Calculated properties

Formula; Space group; Theory; Remark; Result; measured
YTh5; P-3m1, #164; DFT-r2SCAN; the magnetic order is undecided; magnetic moment 0.01 μB/atom; -
KNa7Pt8As8S16; P1, #1; r²SCAN+rVV10; -; volume 21.8 Å³/atom; -
Sr3LaH9; Pmma, #51; DFT-r2SCAN; -; volume 14.7 Å³/atom; -
HfGeTe; P4/nmm, #129; DFT-r2SCAN; -; volume 23.8 Å³/atom; volume 21.22 Å³/atom (diffraction)
Nb9Se2S2; C2/m; DFT-r2SCAN; -; volume 19.2 Å³/atom; -
ordered In0.25Al0.75N; Pmn21, #31; DFT-r2SCAN; -; magnetic moment 0.00 μB/atom; -
TaZnGa2; Cmmm, #65; DFT-PBEsol; -; magnetic moment 0.00 μB/atom; -
CsGaH3; P-1, #2; DFT-r2SCAN; -; magnetic moment 0.00 μB/atom; -
Cs3BS3; P21/c, #14; G0W0@r²SCAN; -; computed band gap by G0W0 4.57 eV; -
HoPdSb; F-43m, #216; DFT-r2SCAN; 4f levels left out; computed band gap 0.28 eV; -
Mo2Re3O2N8H5; Cm, #8; DFT-HSE06; -; computed band gap 0.94 eV; -
HfGe2F8; P-1; r²SCAN+rVV10; -; computed least direct gap 5.38 eV; -